[PBEsol] MgCu2Zn4 (space group R-3m), (0001) surface, 12.4 Å film: work function Φ = 4.0 eV
[HSE06] ordered SrPb2Te0.5Se2.5 (space group C2/m, #12): calculated band gap = 1.5 eV
[r2SCAN] intermetallic HfNb6Mo2 (space group C2/m, #12): average volume per atom = 18 Å³/atom
[PBEsol] intermetallic Pt3Sn (space group P63/mmc, #194), (0001) face, 4.6-Å-thick slab: γ_surf = 1.3 J/m2
[SG4] intermetallic RuPdZnGa (space group F-43m, #216): N(E) within ~0.4 eV of EF = 0.371 states/eV per atom
[r2SCAN+D3(BJ)] Ga4AlP2Sb3 (space group Cm), N substituting for P (next to 1 Al and 3 Ga), 1 in 6: ΔE_sub = 1.5 eV
[PET-MAD-S 1.6 (machine-learned potential)] Pb4SnSe4Te (space group R-3m, #166): formation energy = -0.6 eV per atom
[r2SCAN] TiSn3S4Te4 (space group C2, #5), Bi(Sn) center (next to 2 S and 4 Te), on 1 of 6 sublattice sites: N(E) within ~0.4 eV of EF = 0.322 states/eV per atom
[r2SCAN] Cs2CuMnCl6 (cesium copper manganese chloride) (space group I4/mmm, #139), (100) face, 3.6-Å-thick slab: γ_surf = 0.2 J/m2
[r2SCAN] intermetallic Pt2Cu3Al4 (space group P2/m, #10), neutral V(Pt) center (site 2 of 2), simulation box of 36 atoms: average nearest-neighbor outward relaxation at the defect site = -0.079 angstrom, maximum host-atom displacement = 0.227 angstrom
[r2SCAN] intermetallic Ag6Cu3AlIn2 (space group C2/m, #12): N(E) within ~0.4 eV of EF = 0.289 states/eV per atom, Ag2CuAl–Ag2CuIn mixing energy (P4/mmm endmembers as reference) = 4.709 meV per atom
[r2SCAN+SOC] ordered Hg0.6Zn0.4Te (space group I-4m2, #119), (100) face, 4.5-Å-thick slab (remark: doubtful: it includes the strain energy of another functional's geometry): γ_surf = 0.2 J/m2
[PBEsol] SrFe2PAs (space group I4mm, #107), Pb(As) center, on 1 of 5 sublattice sites: ΔE_sub = 2.5 eV
[r2SCAN+SOC] Pd4Ga3Ge (space group R3), neutral B interstitial, 32-atom cell, from the pure elements (remark: doubtful: it includes the strain energy of another functional's geometry): ΔEf = 2.9 eV
[MS-B86bl] TiNbMoAl2 (space group P-1) (remark: doubtful: it includes the strain energy of another functional's geometry): Ti2MoAl2–Nb2MoAl2 mixing energy (C2/m endmembers as reference) = 1.846 meV per atom
[LDA] In7P6As (space group R3m, #160), Ge(In) center (site 2 of 7), on 1 of 21 sublattice sites (remark: doubtful: it includes the strain energy of another functional's geometry): ΔE_sub = 1.0 eV
[AM05] ordered Cd0.4Zn0.6Te (space group R3m, #160), neutral Zn(Te) center (site 4 of 5), relative to the pure elements, supercell of 40 atoms (remark: doubtful: it includes the strain energy of another functional's geometry): ΔEf = 4.4 eV
[PBEsol] LaFe3Ge2 (lanthanum iron germanide) (space group P63/mmc, #194), In(Ge) center, on 1 of 12 sublattice sites: N(E) within ~0.4 eV of EF = 0.855 states/eV per atom, spin polarization P close to the Fermi level = -24.62 %, net magnetic moment of the simulation cell (spin only) = 28.58 μ_B, maximum spin magnetic moment on a single atom = 2.482 μ_B
[r2SCAN+D3(BJ)] ordered HfS0.6SeTe0.4 (space group P3m1, #156), Br(Se) center (site 2 of 5), on 1 of 15 sublattice sites: ΔE_sub = 0.1 eV
[LDA] intermetallic MoAl4 (space group Cm, #8), Ag(Mo) center (11-fold site), on 1 of 6 sublattice sites (remark: doubtful: it includes the strain energy of another functional's geometry): ΔE_sub = 1.2 eV
[PBEsol] AgCuSnTe3 (silver copper tin telluride) (space group P21/m, #11), (010) face, 4.3-Å-thick slab: ⟨dNN⟩ = 2.596 angstrom, vertical distance between the film's topmost and bottommost nuclei = 3.205 angstrom, shortest interatomic distance = 2.422 angstrom
[r2SCAN+rVV10] Ni5Sb2 (space group P-1), Au substituting for Ni (site 3 of 4), 1 in 20 (remark: doubtful: the cells may differ in a second way, such as a distortion that only some of them made, so their differences needn't come from the stated change): N(E) within ~0.4 eV of EF = 0.713 states/eV per atom
[PBEsol] EuCo2Si2 (europium cobalt silicide) (space group I4/mmm, #139): speed of sound (shear waves, polycrystal) = 3.495 km s⁻¹, Debye temperature from elastic wave velocities = 468.9 K; vs experiment: Debye temperature = 332 K (single crystal, calorimetric, low-temperature specific heat)
[GAM] KZnSb (potassium zinc antimonide) (space group P-6m2, #187), neutral V(Zn) center, relative to the pure elements, supercell of 24 atoms (remark: doubtful): ΔEf = 0.9 eV
[PBEsol+DMFT] intermetallic Co3Pt13 (space group Amm2, #38): long-time d-shell moment in the paramagnet (maximum over sites) = 1.772 μ_B, max. d-shell μ_inst = 1.949 μ_B
[HSE06] SrNiCuSi (strontium nickel copper silicide) (space group P-6m2, #187): N(E) within ~0.4 eV of EF = 0.391 states/eV per atom
[PBEsol] intermetallic Ca3IrSn3 (space group P-1, #2): N(E) within ~0.4 eV of EF = 0.452 states/eV per atom
[r2SCAN] intermetallic Pd3CuGa2 (space group Ibam, #72), (010) face, 19.7-Å-thick slab: γ_surf = 1.2 J/m2
[HSE12s] La3SbO3 (space group P-1, #2): calculated widest gap in the density of states around EF = 1.250 eV, calculated energy gap between occupied and unoccupied states = 1.250 eV
[r2SCAN+D3(BJ)] HfSSe (space group C2/m, #12), two-dimensional (2D) nanosheet, 1 monolayer: CBM depth below vacuum = 5.1 eV
[PBEsol] intermetallic TiTa5NiPt (space group Pmm2, #25): longitudinal wave velocity of the polycrystalline aggregate = 4.861 km s⁻¹, speed of sound (shear waves, polycrystal) = 2.640 km s⁻¹, Debye temperature from elastic wave velocities = 346.4 K
[r2SCAN] La3Sc2Ge3 (lanthanum scandium germanide) (space group P63/mcm, #193), Lu(Sc) center, on 1 of 8 sublattice sites: N(E) within ~0.4 eV of EF = 0.966 states/eV per atom